According to optB88-vdW, a thin film exposing the (110) face of ordered AlP0.5As0.5 (roughly 8 Å in thickness, outermost As sites occupied by Sb) has a VBM depth below vacuum of 5.53 eV.
According to OFR2, a neutral V vacancy in scheelite-type YVO4 in I41/a (24-atom cell) (remark: doubtful) has a computed width of the largest electronic gap close to E_F of 1.091 eV. As measured, undoped YVO4 (zircon, I41/amd) has a band gap of 3.8 eV (single crystal, optical absorption and reflectance).
At the r2SCAN level, the (100) surface of orthorhombic Ru2AlP in Cmcm, No. 63 (6.1 Å thick film) shows a mean nearest-neighbor separation of 2.326 Å, a distance between the top and bottom atomic planes of the slab of 5.049 Å and a shortest interatomic distance of 2.212 Å.
At the LMBJ level, the Mg_Zn (q = 0) defect (site 1 of 4) in rhombohedral MgCd2Zn4Te7 in R3m, No. 160 (supercell size: 42 atoms) shows a computed width of the largest electronic gap close to E_F of 1.974 eV and a computed energy of the lowest unoccupied state relative to the highest occupied state of 1.974 eV.